Computed values

Formula; Space group; System; Theory; Remark; Result; expt.
rhombohedral AlB4N4P; No. 160; -; PET-OMat-S (machine-learned potential); -; elastic tensor component C44 151.4 GPa; -
tetragonal CaSnGe2; No. 123; -; PET-OMAD-S (machine-learned potential); -; "elastic tensor component C44 32.32 GPa; polycrystalline Poisson's ratio ν (Hill average) 0.319; v_L (polycrystal) 3.870 km/s; polycrystalline shear wave velocity 1.995 km/s; Debye temperature derived from elastic moduli 238.9 K"; -
cubic PdCd3; No. 221; constrained to the ZrCd3 lattice; DFT (PBEsol); -; "elastic tensor component C44 23.67 GPa; polycrystalline Poisson's ratio ν (Hill average) 0.349; v_L (polycrystal) 2.765 km/s; polycrystalline shear wave velocity 1.332 km/s; Debye temperature derived from elastic moduli 162.9 K"; -
MgCd2Te3; P3m1; -; PET-OMat-S (machine-learned potential); -; "elastic tensor component C44 10.80 GPa; polycrystalline Poisson's ratio ν (Hill average) 0.343; v_L (polycrystal) 3.251 km/s; polycrystalline shear wave velocity 1.590 km/s; Debye temperature derived from elastic moduli 161.4 K"; -
hexagonal CuZn2O3; No. 186; -; MACE-MPA-0 (machine-learned potential); -; "elastic tensor component C44 23.36 GPa; polycrystalline Poisson's ratio ν (Hill average) 0.396; v_L (polycrystal) 5.470 km/s; polycrystalline shear wave velocity 2.269 km/s; Debye temperature derived from elastic moduli 331.8 K"; -
tetragonal GaYN2; No. 115; -; PET-OMat-S (machine-learned potential); -; elastic tensor component C44 24.60 GPa; -
α-tungsten; -; -; DFT-LDA; -; "elastic tensor component C44 146.0 GPa; polycrystalline Poisson's ratio ν (Hill average) 0.302; v_L (polycrystal) 5.290 km/s; polycrystalline shear wave velocity 2.818 km/s; Debye temperature derived from elastic moduli 376.8 K"; C44 153 GPa (single crystal), Poisson's ratio 0.28 (wire), longitudinal speed of sound 5.22 km/s (polycrystal, 295 K), transverse speed of sound 2.89 km/s (298 K, annealed), Debye temperature 315 K (bcc, calorimetric)
Zr2CTl; P63/mmc; on the lattice of Zr2CSn; SevenNet-0 (machine-learned potential); -; "elastic tensor component C44 47.85 GPa; polycrystalline Poisson's ratio ν (Hill average) 0.342; v_L (polycrystal) 4.524 km/s; polycrystalline shear wave velocity 2.215 km/s; Debye temperature derived from elastic moduli 281.2 K"; -
tetragonal Fe2CoNi; No. 99; -; EAM (force field); -; "elastic tensor component C44 96.79 GPa; polycrystalline Poisson's ratio ν (Hill average) 0.352; v_L (polycrystal) 4.912 km/s; polycrystalline shear wave velocity 2.345 km/s; Debye temperature derived from elastic moduli 349.2 K"; -
fcc copper; -; -; revTPSS; -; "elastic tensor component C44 106.9 GPa; polycrystalline Poisson's ratio ν (Hill average) 0.333; v_L (polycrystal) 5.325 km/s; polycrystalline shear wave velocity 2.665 km/s; Debye temperature derived from elastic moduli 397.8 K"; C44 75 GPa (from elastic measurements), Poisson's ratio 0.35 (annealed), longitudinal speed of sound 4.7 km/s (polycrystal, 293 K), transverse speed of sound 2320 m/s (A1 (fcc)), Debye temperature 315 K (3-layer polytype, calorimetric, Debye curve matched to heat capacity at half of 3R)
TaSi3Ge4; P-4m2; -; MACE-MPA-0 (machine-learned potential); -; elastic tensor component C44 30.52 GPa; -
Ga3AsSb2; I-4m2; -; DFT-LDA; doubtful; "elastic tensor component C44 41.70 GPa; polycrystalline Poisson's ratio ν (Hill average) 0.270; empirically estimated Vickers hardness 4.912 GPa; v_L (polycrystal) 4.276 km/s; polycrystalline shear wave velocity 2.400 km/s; Debye temperature derived from elastic moduli 268.9 K"; -
hexagonal Y4P2Se3; No. 187; -; MACE-MPA-0 (machine-learned potential); -; "elastic tensor component C44 9.81 GPa; polycrystalline Poisson's ratio ν (Hill average) 0.371; v_L (polycrystal) 4.146 km/s; polycrystalline shear wave velocity 1.877 km/s; Debye temperature derived from elastic moduli 209.0 K"; -
Mg3PdCu8; P-4m2; -; MACE-MPA-0 (machine-learned potential); -; elastic tensor component C44 50.92 GPa; -
hexagonal Cr4AlN3; No. 194; -; PET-OMat-S (machine-learned potential); -; "elastic tensor component C44 113.6 GPa; polycrystalline Poisson's ratio ν (Hill average) 0.319; v_L (polycrystal) 7.339 km/s; polycrystalline shear wave velocity 3.784 km/s; Debye temperature derived from elastic moduli 584.6 K"; -
tetragonal ordered LiFeP0.5As0.5; No. 99; -; SevenNet-0 (machine-learned potential); -; elastic tensor component C44 19.67 GPa; -
Ba2SrTi3O9; P-3m1; -; MACE-MPA-0+D3(BJ) (machine-learned potential); -; "elastic tensor component C44 105.2 GPa; polycrystalline Poisson's ratio ν (Hill average) 0.243; v_L (polycrystal) 7.594 km/s; polycrystalline shear wave velocity 4.423 km/s; Debye temperature derived from elastic moduli 627.9 K"; -
cubic B4P3N; No. 215; -; DFT (r2SCAN); -; "elastic tensor component C44 219.5 GPa; polycrystalline Poisson's ratio ν (Hill average) 0.125; empirically estimated Vickers hardness 29.49 GPa; v_L (polycrystal) 12.18 km/s; polycrystalline shear wave velocity 7.970 km/s; Debye temperature derived from elastic moduli 1201 K"; -
Au; Fm-3m; -; optB88-vdW; -; elastic tensor component C44 27.40 GPa; C44 42.3 GPa
hexagonal TiWNS; No. 187; -; PET-OMat-S (machine-learned potential); -; elastic tensor component C44 66.80 GPa; -
B1 zirconium carbide; -; -; DFT (PBE); -; "elastic tensor component C44 153.8 GPa; polycrystalline Poisson's ratio ν (Hill average) 0.205; v_L (polycrystal) 8.211 km/s; polycrystalline shear wave velocity 5.001 km/s; Debye temperature derived from elastic moduli 699.7 K"; C44 160 GPa (roughly, at room temperature, from phonon dispersion curves), Poisson's ratio 0.19 (cubic), longitudinal speed of sound 8.24 km/s (298 K), Debye temperature 649 K (NaCl type, calorimetric)
tetragonal Cs2GeBrI5; No. 107; -; PET-OMAD-S (machine-learned potential); -; elastic tensor component C44 6.53 GPa; -
trigonal ordered Cd0.5Hg0.5Te; No. 156; -; DFT (PBEsol); -; "elastic tensor component C44 11.27 GPa; polycrystalline Poisson's ratio ν (Hill average) 0.354; v_L (polycrystal) 2.942 km/s; polycrystalline shear wave velocity 1.399 km/s; Debye temperature derived from elastic moduli 143.9 K"; -
hexagonal Fe6PtNi; No. 187; -; MACE-MPA-0 (machine-learned potential); -; "elastic tensor component C44 33.48 GPa; polycrystalline Poisson's ratio ν (Hill average) 0.406; v_L (polycrystal) 4.253 km/s; polycrystalline shear wave velocity 1.692 km/s; Debye temperature derived from elastic moduli 245.9 K"; -
tetragonal MnFePt3Ni3; No. 115; -; SevenNet-l3i5 (machine-learned potential); -; "elastic tensor component C44 86.21 GPa; polycrystalline Poisson's ratio ν (Hill average) 0.364; v_L (polycrystal) 4.858 km/s; polycrystalline shear wave velocity 2.248 km/s; Debye temperature derived from elastic moduli 323.4 K"; -
tetragonal selenium diiodide; No. 136; -; rev-vdW-DF2; -; elastic tensor component C44 -0.67 GPa; -
rhombohedral WSiC2; No. 160; -; MACE-MPA-0 (machine-learned potential); -; elastic tensor component C44 71.33 GPa; -
rhombohedral AlNb2Mo3Co7; No. 160; -; SevenNet-l3i5 (machine-learned potential); -; "elastic tensor component C44 60.44 GPa; polycrystalline Poisson's ratio ν (Hill average) 0.364; v_L (polycrystal) 6.213 km/s; polycrystalline shear wave velocity 2.876 km/s; Debye temperature derived from elastic moduli 410.8 K"; -
fcc lanthanum; No. 225; -; DFT (PBE); -; elastic tensor component C44 18.87 GPa; C44 18 GPa (fcc, single crystal, 298 K, metastable fcc phase)
stannite Cu2HgSiTe4; No. 121; -; MACE-MPA-0+D3(BJ) (machine-learned potential); -; "elastic tensor component C44 25.28 GPa; polycrystalline Poisson's ratio ν (Hill average) 0.342; v_L (polycrystal) 3.469 km/s; polycrystalline shear wave velocity 1.701 km/s; Debye temperature derived from elastic moduli 187.9 K"; -
tetragonal ordered CdSe0.2Te0.8; No. 139; -; PET-OMAD-S (machine-learned potential); -; "elastic tensor component C44 15.65 GPa; polycrystalline Poisson's ratio ν (Hill average) 0.319; v_L (polycrystal) 3.404 km/s; polycrystalline shear wave velocity 1.755 km/s; Debye temperature derived from elastic moduli 197.1 K"; -
tetragonal ordered Cd0.2Hg0.8S; No. 119; -; DFT (PBE); doubtful; "elastic tensor component C44 23.86 GPa; polycrystalline Poisson's ratio ν (Hill average) 0.362; v_L (polycrystal) 3.281 km/s; polycrystalline shear wave velocity 1.526 km/s; Debye temperature derived from elastic moduli 170.9 K"; -